- L12 Pt₃Pb: r²SCAN bulk modulus B_0 195 GPa
- Ta (Im-3m): r²SCAN bulk modulus B_0 204 GPa [experimental value: bulk modulus 200 GPa]
- Pd₃Ir (C2/c): PET-OMat-S (machine-learned potential) bulk modulus B_0 195 GPa
- zinc blende GaAs (F4̄3m): r²SCAN bulk modulus B_0 74 GPa [experimental value: bulk modulus 75.5 GPa]
- rock salt PbSe (Fm3̄m): WC bulk modulus B_0 55 GPa [experimental value: bulk modulus 48.5 GPa]
- Mn₄N (Pm3̄m): GGA-PBEsol (remark: doubtful) bulk modulus B_0 255 GPa
- HgSrN (P4₂/mmc): GGA-PBEsol bulk modulus B_0 63 GPa
- ScInGa₂O₆ (P3̄m1): SevenNet-l3i5 (machine-learned potential) bulk modulus B_0 171 GPa
- InGaAl2Se6 (P-3m1): GGA-PBEsol bulk modulus B_0 43 GPa
- BaPbHf₂O₆ (Pmm2): MACE-MPA-0 (machine-learned potential) bulk modulus B_0 153 GPa
- Bi₃Te₂S (P3̄m1): PET-OMat-S+D3(BJ) (machine-learned potential) bulk modulus B_0 39 GPa
- rock salt ZnS (Fm3̄m): optB88-vdW bulk modulus B_0 88 GPa [experimental value: bulk modulus 85 GPa (high-pressure phase, powder, isothermal, extrapolated to zero pressure, derivative assumed 4, static compression)]